ZnAl4Sb4S (space group R3m), +1.12% shear strain between [0001] and [1-100] / DFT (LDA) / E(ε) − E(0): 0.287 meV atom⁻¹ / τ_shear: 0.308 GPa
TaAuAl intermetallic (space group P4/nmm, #129) / r2SCAN+SOC / average volume per atom: 17.0 Å^3/atom
molybdenum tungsten germanide MoWGe₄ (space group Cmmm, #65), P = 6 GPa / PET-OMat-S (machine-learned potential) (remark: without LO-TO splitting) / highest-frequency Γ mode without LO–TO splitting: 263 cm⁻¹
Sn₂Ca₄Te₃Se₃ (space group C2/m, #12) / DFT-HSE06 / E_mix (ref. Ca₂SnTe₃ and Ca₂SnSe₃, both P3̄m1): 25.58 meV atom⁻¹
hexagonal GaInO₃ (space group P6₃/mmc, #194) / DFT (LDA) / average volume per atom: 11.4 Å^3/atom [measured: volume 11.42 Å³/atom (diffraction)]
barium calcium selenide Ba₃CaSe₄ (space group Pm3̄m, #221) / TPSSh / calculated band gap: 2.70 eV
mercury(II) fluoride (HgF₂) (space group Pnma, #62), +3% strain applied along the [100] axis / DFT-PBEsol / E(ε) − E(0): 1.888 meV atom⁻¹ / uniaxial normal stress (compression negative): 1.506 GPa
Sc₂CoIn intermetallic (space group P4/mmm, #123) / PET-OMat-S (machine-learned potential) / softest optical mode frequency at q = 0 (negative if unstable): 104.8 cm⁻¹